DFT results

At the HSE06 level, K<sub>2</sub>GeF<sub>8</sub> (space group C2/m) shows a computed band gap of 5.81 eV. At the r2SCAN+rVV10 level, Fr<sub>3</sub>SiSe<sub>3</sub> (space group C2/m) shows a computed band gap of 2.31 eV. When Sr2CaTeO6 (P21/c) is measured, the band gap is 3.75 eV (monoclinic double perovskite, ceramic, UV-vis diffuse reflectance). According to HSE06, double perovskite Sr<sub>2</sub>CaTeO<sub>6</sub> has a computed band gap of 5.39 eV. At the r2SCAN+rVV10 level, MgInSb (space group Pnma) shows a computed band gap of 0.29 eV. At the HSE06 level, FeAuI<sub>4</sub> (space group I-4) shows a computed band gap of 1.78 eV. At the r2SCAN+rVV10 level, C<sub>10</sub>H<sub>16</sub>Cu<sub>3</sub>N<sub>10</sub>Zn (space group P-1) shows a computed band gap of 1.47 eV. At the r2SCAN level, SrRh<sub>4</sub>P<sub>2</sub> (space group P4<sub>2</sub>/mnm) shows a computed band gap of 0.00 eV. Experiment gives GeTe (distorted rock salt, R3m) a band gap of 0.6 eV. At the HSE06 level, GeTe (space group Cmcm) shows a computed band gap of 0.50 eV.